First-principles data

With PBEsol, we obtain for O4VW (space group Pnc2) a cell volume per atom of 10.4 Å3/atom. Calculations on ScInO3 (space group R3c) with HSE06 yield a calculated min. direct gap of 4.426 eV. Experimentally, LaIrGe3 (I4mm) has a = 4.434 Å (single crystal, 300 K, single-crystal X-ray diffraction). Calculations on LaIrGe3 (space group I4mm) with PBE yield a density ρ of 8.957 g/cc, an average distance from each atom to its closest neighbor of 2.610 Å, a lattice constant a of 4.470 Å, a unit cell dimension c of 10.19 Å and a mean first-shell distance at the Ge site of 2.643 Å. With PBEsol, we obtain for Bi4CrMo (space group C2) (+1% uniaxial strain parallel to [001]) a magnetization M of 0.00 μB per atom. Experiment gives Sn (Fd-3m) a volume of 34.19 Å³/atom (diffraction). Calculations on α-Sn with PBEsol yield a cell volume per atom of 35.0 Å3/atom. Calculations on Bi2CoNiO6 (space group P4mm) (uniaxial [001] strain of +2%, laterally clamped) with rev-vdW-DF2 yield a calculated band gap of 0.00 eV. With PBEsol, we obtain for Ge7Si5 (space group Cm) an average distance from the Si site to its 4 nearest neighbors of 2.385 Å. Calculations on Cd2SSe (space group R3m) with PBE yield a cell volume per atom of 27.9 Å3/atom. Calculations on MgPZn5 (space group P4/mmm) with PET-OMat-S (machine-learned potential) yield an elastic tensor component C44 of 11.42 GPa, a ν (Hill average) of 0.378, a v_L (polycrystal) of 3.886 km/s, a transverse sound velocity v_t of the polycrystalline aggregate of 1.722 km/s and a Debye temperature derived from elastic moduli of 225.2 K. Calculations on Sn2SSe (space group Pmmn) with MACE-MPA-0 (machine-learned potential) (remark: without LO-TO splitting) yield a maximum zone-center phonon frequency (no LO-TO splitting) of 184 cm⁻¹. Calculations on GeSi4Sn3 (space group Cm) (+1% uniaxial strain parallel to [100]) with r2SCAN yield a lattice constant a of 8.423 Å, a b-axis lattice constant of 8.272 Å, a unit cell dimension c of 5.894 Å, a density ρ of 4.376 g/cc, an average distance from each atom to its closest neighbor of 2.493 Å and a distance from silicon to the closest atom in its first coordination shell of 2.425 Å. With PET-OMAD-S (machine-learned potential), we obtain for BaLaSi4 (space group P2/m) a compression modulus of 67 GPa.